Task: estimate the LDA result for TaZnPtNi in I-4m2 (remark: doubtful: it includes the strain energy of another functional's geometry).
Answer: enthalpy of formation -0.4 eV/atom

Q: What does r2SCAN give for Ga2AlIn2As5 in R3m (on the lattice of Ga2AlIn2Sb5) (remark: without LO-TO splitting)?
A: The highest optical phonon frequency at Γ is 288 cm^-1.

Task: estimate the vdW-DF-cx result for Al₂Na₂SSe₂Te in C2 (remark: doubtful: it includes the strain energy of another functional's geometry).
Answer: enthalpy of formation -1.0 eV/atom

Task: estimate the MACE-MPA-0 (machine-learned potential) result for AlIn₂Sc₃ in P4/mmm (remark: without LO-TO splitting).
Answer: highest optical phonon frequency at Γ 270 cm^-1

Q: What does r2SCAN give for AsCdGe₂MgP₃ in P1 (uniaxial strain ε = +3% along [010]) (remark: without LO-TO splitting)?
A: The highest optical phonon frequency at Γ is 372 cm^-1.

Task: estimate the BEEF-vdW result for MgYNO in Pmc21.
Answer: me* 0.31 m_e

Task: estimate the r2SCAN result for Ge₂Si₂Sn in Cm (at 1 GPa).
Answer: calculated electronic band gap 0.4 eV

Task: estimate the r2SCAN result for Bi₅Ga₅InP in P3m1.
Answer: DOS near EF (about ±0.4 eV) 0.110 states/eV per atom

Task: estimate the r2SCAN result for CdHgTe₂ in I4̄2d.
Answer: volume 35 Å³/atom

Task: estimate the r2SCAN result for InTa₃ in Pm3̄n.
Answer: volume 19 Å³/atom

Q: What does HSEsol give for PdCo8 in I4/mmm (+3% biaxial strain in the (001) plane) (remark: doubtful: the cells may be in different spin or electronic states, so their differences needn't come from the stated change)?
A: The DOS near EF (about ±0.2 eV) is 0.256 states/eV per atom, the spin polarization P close to the Fermi level is -29.76 %, the largest atomic spin magnetic moment is 2.168 Bohr magnetons, the strain energy is -7.390 meV per atom and the avg. in-plane stress (+ = tension) is -0.162 GPa.

Task: estimate the PBEsol result for CaO₅Si₂ in C2/c (using the CaGe₂O₅ cell parameters).
Answer: static dielectric constant 14

Task: estimate the HSE06 result for Ag₂CdS₂Se₂Sn in C2.
Answer: volume 26 Å³/atom

Q: What does Stillinger-Weber (force field) give for zinc-blende CdTe in F4̄3m (uniaxial strain ε = +3% along [110])?
A: The volume is 34 Å³/atom.
When unstrained CdTe (F-43m) is measured, the volume is 34.01 Å³/atom (diffraction).

Q: What does r2SCAN+rVV10 give for MgCd5Zn4Sn2 in I4/mmm?
A: The enthalpy of formation is 0.1 eV/atom.

Task: estimate the HSE06 result for Au₂Cu₃ in I4/mmm (at 3 GPa).
Answer: DOS near EF (about ±0.2 eV) 0.225 states/eV per atom

Q: What does LDA give for BaF₄Ge in Amm2?
A: The calculated min. direct gap is 4.573 eV.

Q: What does PBEsol give for PrNi2SiGe in Cmcm (remark: not the ground state)?
A: The volume is 16 Å³/atom.

Task: estimate the r2SCAN result for P₄V in C2/c (biaxial ε∥ = -2.4%, (100) plane).
Answer: volume 15 Å³/atom

Task: estimate the PBEsol result for FeCuN in P4/nmm (at 8 GPa).
Answer: volume 9 Å³/atom

Q: What does r2SCAN give for In₂NiPdZn₂Zr₂ in P4̄m2?
A: The length of lattice vector a is 4.576 Å, the c lattice constant is 6.533 Å, the mass density is 8.594 g/cm³ and the mean nearest-neighbour (NN) spacing is 2.792 Å.

Q: What does PET-OMat-S (machine-learned potential) give for RuTi₂W in Fm3̄m?
A: The polycrystalline longitudinal elastic wave velocity vl is 5.013 km/s, the transverse sound velocity vt of the polycrystalline aggregate is 2.247 km/s and the θD from the mean sound velocity is 304.0 K.

Q: What does r2SCAN+rVV10 give for In₄O₅Te in C2/m?
A: The volume is 17 Å³/atom.

Task: estimate the PBEsol result for LaScZn₄ in P6/mmm.
Answer: enthalpy of formation -0.4 eV/atom